First-principles data

At the rMS-RPBEl level, Ge_Sb (site 3 of 3) in InAl₅As₃Sb₃ (space group P3m1) (1 in 9) (remark: doubtful) shows an energy of substitution of 0.52 eV.
At the r2SCAN+D4 level, a neutral Ga interstitial in InGa2PAs2 (space group P3m1) (36-atom cell, from the pure elements) (remark: doubtful) shows a ΔE_f of 2.69 eV.
According to DFT (r2SCAN), Mg₄AlSn (space group P4/mmm) has a lattice constant a of 4.712 Å and a c of 6.735 Å.
According to hybrid DFT (HSE06), neutral Hᵢ in K₂HN₃C₃O₃ (space group Cmcm) (24-atom cell) has a calculated largest spacing between adjacent energy levels near the Fermi level of 3.924 eV, a calculated HOMO-LUMO energy gap ΔE_HL of 1.896 eV, a total spin magnetic moment of the cell of 1 μB and a maximum spin magnetic moment on a single atom of 0.322 μB. As measured, undoped K2HN3C3O3 (Cmcm) has an optical gap of 4.94 eV (UV absorption cut-off edge).
According to r2SCAN+SOC, neutral V_As (8-fold site) in Ti₂SiAs₃ (space group P-4m2) (48-atom cell) has an electronic density of states near the Fermi level (within about 0.4 eV) of 0.340 states/eV per atom.
At the DFT (LDA) level, a (010) slab of Ca₄AuAgN₂ (space group Amm2) (7.0 Å film) shows a WF of 2.59 eV.
According to PBEsol+DMFT, VFe8 (space group I4/mmm) has a largest local d moment surviving at long times in the paramagnet of 1.829 μB and a maximum instantaneous local moment of a d shell of 2.379 μB.
According to DFT (r2SCAN), neutral V_As in NaCl-type tin arsenide (32-atom cell, Sn-rich) (remark: doubtful) has a ΔE_f of 1.11 eV.
At the PET-MAD-S 1.6+D3(BJ) (machine-learned potential) level, In₂AlGaSSe₃ (space group Pm) shows a G_H of 16.64 GPa, a Hill-averaged Young's modulus of 41.98 GPa, a highest zone-center phonon frequency of the computed cell of 379.5 cm⁻¹, an energy relative to the composition-weighted average of In₂Ga₂SSe₃ and In₂Al₂SSe₃ in their Pm forms of -7.207 meV/atom and a Poisson's ratio ν_H in the Hill approximation of 0.261.
At the DFT (r2SCAN) level, Nb₄Mo₈Ir₃Rh (space group Cm) shows a mean atomic volume of 15.9 Å3/atom.
At the hybrid DFT (HSE06) level, CsS₃ (space group P-1) shows a calculated band gap of 2.83 eV.
According to r2SCAN+rVV10, MnCoNiSe3 (space group P21/m) (remark: doubtful) has a lattice constant a of 6.919 Å, a cell parameter along the b axis of 3.511 Å, a c of 9.378 Å, a ρ of 6.088 g cm⁻³, a mean nearest-neighbor separation of 2.370 Å and a ∠(a, c) of the conventional cell of 101.4 deg.
According to hybrid DFT (HSE06), ScRh2Si2 (space group I4/mmm) has a calculated band gap of 0.00 eV.
At the DFT-PBEsol level, a (010) slab of NaPSe₃ (space group C2/m) (11.5 Å film) shows an ionization potential of 4.39 eV.
According to PBEsol+U, Na_Gd in hexagonal gadolinium oxide (25% Na) has a total spin magnetic moment of the cell of 19 μB and a maximum spin magnetic moment on a single atom of 6.860 μB.
At the r2SCAN+SOC level, a (10-10) slab of La₃RhAg₂In₃ (space group P-62m) (19.5 Å film) shows an electronic density of states near the Fermi level (within about 0.2 eV) of 0.820 states/eV per atom.